formula  symmetry  system  method  remark  average volume per atom [A^3/atom]  measured
Hf₅C₄N  Immm  -  r²SCAN  -  12.3  -
Zr4Ir4Si3Ge  Pm  -  HSE  -  16.1  -
In₃S₄  Fd3̄m  -  GGA-PBEsol  -  23.7  volume = 22.02 Å³/atom (diffraction)
ε-Ag₃Sn  -  -2% biaxial strain in the (100) plane  GGA-PBEsol  -  17.9  unstrained Ag3Sn (Pmmn): volume = 18.49 Å³/atom (diffraction)
AuCl3  P21/c  at 4 GPa  MACE-MPA-0+D3(BJ) (machine-learned potential)  -  22.1  AuCl3 (P21/c) at ambient pressure: volume = 26.81 Å³/atom (diffraction)
HgWO4  I41/a  -  HSE  -  13.2  HgWO4 (C2/c): volume = 13.47 Å³/atom (295 K, diffraction)
LiAlSn2O6  Pmm2  -  GGA-PBEsol  -  12.2  -
TiAg₂Al₅  I4/mmm  -  vdW-DF-cx  -  16.0  -
W₂CoAg  Pmm2  at 4 GPa  EAM (force field)  -  15.6  -
BaCoZnAl  R3m  -  GGA-PBEsol  -  22.1  -
TiP2O6F2  P-3  -  SevenNet-0+D3(BJ) (machine-learned potential)  -  13.2  -
Ga₆TeSe₂S₃  P3m1  +1.5% uniaxial strain along [1-100]  r2SCAN+D3(BJ)  -  24.0  -
BaPb4Te5  Immm  -  HSE  -  36.4  -
Fe₇Pb  I4/mmm  -  r²SCAN  -  13.2  -
PdPt₄Ni₃  I4/mmm  +0.5% biaxial strain in the (110) plane  r²SCAN  doubtful  13.7  -
ZrTi₅S₈  Cmmm  -3% uniaxial strain along [001]  MACE-MPA-0 (machine-learned potential)  -  16.7  -
Sr₂Ta₂O₇  Cmc2₁  -0.75% uniaxial strain along [010]  GGA-PBEsol  -  13.9  unstrained Sr2Ta2O7 (Cmc21): volume = 13.84 Å³/atom (diffraction)
Co₅Ni₂Si₂Ge₂  P3m1  -  PET-OMat-S (machine-learned potential)  -  11.8  -
Pt₄Cu₃  R3  -1.5% uniaxial strain along [1-100]  r²SCAN  -  13.8  -
AgCu₂Cl₄  P4̄2m  at 4 GPa  GGA-PBEsol  -  19.9  -
LuNi₂Ge₂  I4/mmm  -  HSE  -  15.6  -
ZrCo₅NiGe₆  Cmm2  -2% biaxial strain in the (010) plane  r²SCAN  -  12.8  -
Cd₈SeS₃Te₄  Pm  at 4 GPa  PET-MAD-S 1.6 (machine-learned potential)  -  28.2  -
Sc₄SiGeTe₂  P2/m  -  GGA-PBEsol  -  22.2  -
La4PdAg3  Pmm2  +1.5% biaxial strain in the (001) plane  SevenNet-l3i5 (machine-learned potential)  -  28.5  -
Li₃AgI₄  Pmm2  -  HSE  -  33.6  -
La₆InGa  P6̄m2  at 2 GPa  GGA-PBEsol  -  28.3  -
Hf₃Zr₃N₂  R32  at 3 GPa  PET-MAD-S 1.6 (machine-learned potential)  -  17.2  -
1T-TiSe2  P-3m1  -0.75% uniaxial strain along [11-20]  DFT-LDA  -  20.2  unstrained TiSe2 (P-3m1): volume = 21.80 Å³/atom (diffraction)
TaNb₃Ni₈  P3m1  -0.5% biaxial strain in the (10-10) plane  r²SCAN  -  12.6  -
C6HCl2N3O6  C2  -  r2SCAN+rVV10  -  13.1  -
CdSbAs  P3m1  -  HSE  -  24.9  -